Calculated properties

| Formula | Space group | experimental value | Method | Remark | Result |
|---|---|---|---|---|---|
| NaLiFeO$_{3}$ | Fdd2, #43 | - | r2SCAN+U | the magnetic order is undecided | maximum local moment m$_{max}$ 3.95 μB; magnetisation μ$_{0M}$ 0.20 T; energy of the lowest non-ferromagnetic order relative to the ferromagnetic state -10 meV per magnetic atom |
| copper nitrate (Cu(NO$_{3}$)$_{2}$) | P-1, #2 | - | r2SCAN+rVV10 | - | maximum local moment m$_{max}$ 0.65 μB; magnetisation μ$_{0M}$ 0.00 T; energy of the lowest non-ferromagnetic order relative to the ferromagnetic state -29 meV per magnetic atom |
| Li$_{2}$CoH$_{7}$ | Imm2, #44 | - | r2SCAN | - | total magnetic moment per atom 0.00 Bohr magnetons per atom |
| YAuGe | P63mc | - | r2SCAN | - | bulk modulus B$_{0}$ 100 GPa |
| CsCoP | P4/nmm, #129 | - | r2SCAN | the magnetic order is undecided | maximum local moment m$_{max}$ 0.44 μB; magnetisation μ$_{0M}$ 0.05 T; absolute spin polarisation at the Fermi level 29 %; energy of the lowest non-ferromagnetic order relative to the ferromagnetic state 0.0 meV per magnetic atom |
| cuprous phosphide (Cu$_{3}$P) | P-3m1, #164 | Cu3P (Cu3As type): density 7.15 g/cm³ (298 K) | r2SCAN | - | density ρ 7.39 g cm⁻³; energy relative to competing phases 83 meV atom⁻¹; atomization energy per atom 3.78 eV/atom; N(E$_{F}$) 0.13 per eV per atom |
| RbNaSiF6 | P42/mmc | - | r2SCAN | - | total magnetic moment per atom 0.00 Bohr magnetons per atom |
| K$_{4}$ZnS$_{3}$ | Cm, #8 | - | r2SCAN | - | density ρ 2.16 g cm⁻³ |
| Cs$_{3}$NiO$_{4}$ | I-42m, #121 | - | r2SCAN | - | total magnetic moment per atom 0.00 Bohr magnetons per atom |
| FeAsO4 | I-4 | FeAsO4 (P21/c): formation enthalpy -899 kJ/mol (298.15 K, calorimetry) | PBE | - | ΔH$_{f}$ -1.20 eV/atom |
| Ta$_{2}$CN$_{2}$ | Cmcm, #63 | - | PBE | - | volume per atom 11.0 Å3/atom |
| Rb$_{2}$MnI$_{4}$ | P2$_{1}$/m, #11 | - | r2SCAN+rVV10 | - | volume per atom 43.2 Å3/atom |
| LaAuAs2 | P21/m | - | r2SCAN | - | modulus of rigidity 41 GPa; E 105 GPa |
| NaSbSe$_{2}$ | P2/c, #13 | NaSbSe2 (Fm-3m): band gap 1.3 eV (298 K, approximate) | r2SCAN+rVV10 | - | calculated energy band gap 0.78 eV |
| CsKSnTe3 | Cmcm | - | PBE | - | density ρ 3.84 g cm⁻³; energy relative to competing phases 32 meV atom⁻¹; atomization energy per atom 2.69 eV/atom |
| AgUO2(PO4) | P4/nmm | - | r2SCAN | - | volume per atom 20.9 Å3/atom |